First-principles data

crystal	space group	case	lab value	method	remark	result
W2O5 (tungsten oxide)	Cmmm, orthorhombic	+1% biaxial strain in the (001) plane	-	rev-vdW-DF2	-	a-axis length 3.991 Å; unit-cell parameter b 12.27 Å; c lattice constant 3.806 Å; ρ 7.981 g/cm^3; average distance from each atom to its closest neighbor 1.925 Å; minimum first-shell coordination distance d_min of O 1.887 Å
GeIr4Si3	Pm, monoclinic	-	-	PBE	-	ΔEf -0.6 eV/atom
VCr7N8 (vanadium chromium nitride)	P3m1, trigonal	-	-	PBEsol	-	atomic volume 8 A^3/atom
ilmenite-type LiNbO3	-	+2.4% biaxial strain in the (0001) plane	unstrained LiNbO3 (R-3): highest zone-centre phonon = 738 cm⁻¹ (powder, Raman scattering)	PBEsol	without LO-TO splitting	highest optical phonon frequency at Γ 754 cm^-1
CdSnO2 (cadmium tin oxide)	P4mm, tetragonal	-	-	rev-vdW-DF2	doubtful	ρ 6.275 g/cm^3; c lattice constant 4.411 Å
KLiNb2O6	R3	-	-	PBE	-	mh* (harmonic average over directions) 1.697 m_0
Sc5NiN6 (scandium nickel nitride)	P-3m1, trigonal	-	-	PBE	-	net spin moment 0.1 μB per atom
WMoS2Se2	P-6m2	at 2 GPa	-	SevenNet-l3i5+D3(BJ) (machine-learned potential)	-	atomic volume 18 A^3/atom
InAl3N4	P3m1	-3.6% uniaxial strain along [0001]	-	PBEsol	-	strain energy per atom 13.60 meV/atom; σ (uniaxial, tension positive) -9.798 GPa
tetragonal Al3Zr	-	+2% biaxial strain in the (001) plane	unstrained Al3Zr (D0_23, I4/mmm): a = 4.007, c = 17.286 Å; unstrained Al3Zr (I4/mmm): density = 4.098 g/cm³ (X-ray density)	PBEsol	-	a-axis length 4.064 Å; c lattice constant 17.03 Å; ρ 4.066 g/cm^3; average distance from each atom to its closest neighbor 2.868 Å; minimum first-shell coordination distance d_min of Al 2.860 Å; maximum distance from Al to its first-shell neighbors 3.027 Å
Pb3Zr2SnO9 (lead zirconium tin oxide)	P4/mmm, tetragonal	at 3 GPa	-	PBEsol	-	atomic volume 14 A^3/atom
MgZnSe2 (magnesium zinc selenide)	R3m, rhombohedral	+1.5% biaxial strain in the (0001) plane, other dimensions held	-	HSE06@PBE	-	calculated E_gap 2.6 eV
AlN	Fm-3m	-3% biaxial strain in the (110) plane	-	r2SCAN	-	strain energy per atom 36.19 meV/atom; mean in-plane stress σ∥ (positive = tensile) -24.08 GPa
Sb2SeTe2	-	nanosheet	-	HSE06@PBE	doubtful	calculated minimum direct band gap 1.325 eV
intermetallic InPb	R-3m, rhombohedral	-	-	PBE	-	elastic modulus C13 29.32 GPa; elastic modulus C33 55.33 GPa; elastic modulus C44 7.47 GPa; Poisson's ratio (Voigt–Reuss–Hill average) 0.400; vL (polycrystal) 2.325 km s⁻¹; vt (polycrystal) 0.948 km s⁻¹
cinnabar (HgS)	P3221	-0.75% biaxial strain in the (10-10) plane	unstrained HgS (P3221): volume = 23.55 Å³/atom (diffraction)	PET-MAD-S 1.6+D3(BJ) (machine-learned potential)	-	atomic volume 24 A^3/atom
MgZn4S5 (magnesium zinc sulfide)	R3m, rhombohedral	-	-	PBE+D4	-	conduction-band effective mass 0.18 m_0
C2Hf2N3Ti3	R3m, rhombohedral	-2.4% biaxial strain in the (0001) plane	-	PBE	-	electronic density of states near the Fermi level (within about 0.2 eV) 0.276 states/eV per atom; strain energy per atom 22.68 meV/atom; mean in-plane stress σ∥ (positive = tensile) -14.27 GPa
FeO4Sb	Cmmm, orthorhombic	+1.2% uniaxial strain along [010]	unstrained FeO4Sb (rutile, P42/mnm): density = 6 g/cm³ (powder)	r2SCAN	-	a-axis length 6.457 Å; unit-cell parameter b 6.775 Å; c lattice constant 3.072 Å; ρ 5.970 g/cm^3; average distance from each atom to its closest neighbor 1.984 Å; minimum first-shell coordination distance d_min of Sb 1.964 Å
VMoO5	I4mm	-	-	MS2	-	electronic density of states near the Fermi level (within about 0.2 eV) 0.300 states/eV per atom
MoSeTe	-	nanosheet	-	MACE-MPA-0 (machine-learned potential)	without LO-TO splitting	highest optical phonon frequency at Γ 304 cm^-1
Co2GeNi2Si3	Pm, monoclinic	-	-	SevenNet-l3i5 (machine-learned potential)	-	Hill shear modulus 41.38 GPa; Hill-averaged Young's modulus 114.8 GPa
MoS2 (molybdenum sulfide)	-	nanosheet, +2% uniaxial strain along a shortest lattice vector	-	PBE+SOC	-	electron affinity 4.4 eV
YSc2In3N6 (yttrium scandium indium nitride)	C2/m, monoclinic	+1.5% biaxial strain in the (010) plane	-	PBEsol	doubtful	conduction-band effective mass 0.21 m_0
Eu2Sc2Pt7Si2 (europium scandium platinum silicide)	Pbam, orthorhombic	-	-	PBE+U	-	a-axis length 6.786 Å; unit-cell parameter b 16.67 Å; c lattice constant 4.178 Å
D019 GaTi3	P63/mmc, hexagonal	+0.75% uniaxial strain along [11-20]	-	r2SCAN	-	lowest optical phonon frequency at Γ (imaginary shown as negative) 140.9 cm^-1
intermetallic Au3Ag4In5	P3m1, trigonal	+0.5% biaxial strain in the (0001) plane	-	optB88-vdW	-	electronic density of states near the Fermi level (within about 0.4 eV) 0.338 states/eV per atom
Sr2RhO4 (strontium rhodium oxide)	I4/mmm, tetragonal	-	a = 3.85, c = 12.9 Å (K2MgF4 type)	PBE	-	a-axis length 3.926 Å; c lattice constant 12.75 Å; ρ 5.782 g/cm^3; average distance from each atom to its closest neighbor 2.132 Å
Ti2CrSi6 (titanium chromium silicide)	C222, orthorhombic	-	-	PBEsol	-	ΔEf -0.6 eV/atom
Pb2HfSnO6	I4mm	-	-	PBEsol	-	ΔEf -2.0 eV/atom
Lu4O3P2	P-6m2, hexagonal	-	-	PBEsol	-	ΔEf -2.5 eV/atom
WReSe4 (tungsten rhenium selenide)	P-6m2, hexagonal	-	-	r2SCAN+rVV10	-	net spin moment 0.2 μB per atom